Calculated properties

| Formula | Space group | Case | Method | Remark | Volume [Å³ per atom] | experimental value |
|---|---|---|---|---|---|---|
| RhCuAl4 | I422 | -2% uniaxial strain along [001] | PET-OMAD-S (machine-learned potential) | - | 14.7 | - |
| Li3AsO4 | Pmn21 | - | PET-OMAD-S (machine-learned potential) | - | 10.6 | - |
| cadmium zinc selenide (CdZnSe2) | P3m1 | -0.5% biaxial strain in the (0001) plane | DFT (PBEsol) | - | 25.1 | - |
| Zn2SiO4 | I4/mmm | - | rigid-ion Morse (force field) | - | 9.5 | Zn2SiO4 (R-3): volume 12.52 Å³/atom (diffraction) |
| Sr2HfTiO6 | Amm2 | +1.2% uniaxial strain along [100] | r2SCAN meta-GGA | - | 13.1 | - |
| sodium lithium copper oxide (NaLiCu2O4) | P-1 | +1% biaxial strain in the (010) plane | DFT (PBE) | - | 11.2 | - |
| tin silicide (SnSi3) | C2 | - | DFT (PBE) | - | 21.4 | - |
| scandium indium gallium nitride (Sc2In2GaN5) | R3m | - | DFT (PBEsol) | - | 11.4 | - |
| BaVO2S | Pmm2 | - | MACE-MPA-0 (machine-learned potential) | doubtful: it relaxed to a cell whose proportions differ from the given one's by over 8% | 18.4 | - |
| Ni4SiGe3 | Pm | +1.5% uniaxial strain along [100] | DFT (PBE) | - | 13.4 | - |
| In5S5Cl | P21/m | - | PET-MAD-S 1.6 (machine-learned potential) | - | 24.3 | volume 23.65 Å³/atom (diffraction) |
| Ba2MgS3 | P-6 | - | SevenNet-0 (machine-learned potential) | - | 38.9 | - |
| InGa3N4 | P-43m | - | PET-OMat-S (machine-learned potential) | - | 12.8 | - |
| tin oxide (SnO2) | P3121 | - | CHGNet 0.3.0+D3(BJ) (machine-learned potential) | - | 13.5 | SnO2 (P42/mnm): volume 11.92 Å³/atom (diffraction) |
| Mo2Se3Te | Imm2 | +0.75% biaxial strain in the (010) plane | PET-MAD-S 1.6+D3(BJ) (machine-learned potential) | - | 22.1 | - |
| zinc-blende CdTe | F-43m | -1.6% uniaxial strain along [001] | r2SCAN meta-GGA | - | 35.1 | unstrained CdTe (F-43m): volume 34.01 Å³/atom (diffraction) |
| magnesium mercury zinc sulfide (MgHgZn3S5) | R3m | - | PET-OMat-S (machine-learned potential) | - | 22.0 | - |
| CdZnAsCl | R3m | at 1 GPa | DFT (PBEsol) | - | 24.6 | - |
| TiSnS4 | P3m1 | - | PET-OMat-S+D3(BJ) (machine-learned potential) | - | 20.7 | - |
| GeCP2H5I3 | Amm2 | - | DFT (PBE) | - | 28.0 | - |
| HfO2 | P42/nmc | - | PET-OMat-S (machine-learned potential) | - | 11.2 | HfO2 (P21/c): volume 11.53 Å³/atom (diffraction) |
| GeSc2S2Te2 | R3m | at 1.5 GPa | DFT-LDA | - | 23.2 | - |
| cubic BaTiO3 | - | - | PBE+SOC | - | 13.0 | volume 13.61 Å³/atom (diffraction) |
| indium yttrium aluminum nitride (InY3Al2N6) | P3m1 | - | DFT-LDA | - | 14.7 | - |
| cubic Li2S | - | - | r²SCAN+D4 | - | 15.2 | volume 15.62 Å³/atom (diffraction) |
| 1T-PtTe2 | - | -0.5% biaxial strain in the (10-10) plane | DFT (PBE) | - | 25.8 | unstrained PtTe2 (P-3m1): volume 24.43 Å³/atom (diffraction) |
| InCu3O2 | R-3m | +1.6% biaxial strain in the (0001) plane | PET-OMAD-S (machine-learned potential) | - | 15.5 | - |
| tantalum tungsten carbide (TaWC2) | R-3m | +1.2% uniaxial strain along [0001] | PET-OMat-S (machine-learned potential) | - | 10.9 | - |
| SrTaP2Cl | Ima2 | +2.4% biaxial strain in the (001) plane | DFT (PBEsol) | - | 23.1 | - |
| nickel nitride (Ni3N4) | Fd-3m | - | PET-OMAD-S (machine-learned potential) | - | 8.7 | - |
| LiMg2 | P63/mmc | -1% uniaxial strain along [0001] | DFT (PBE) | - | 21.5 | - |
| GaAlSb2 | Cm | - | MACE-MPA-0 (machine-learned potential) | - | 29.8 | - |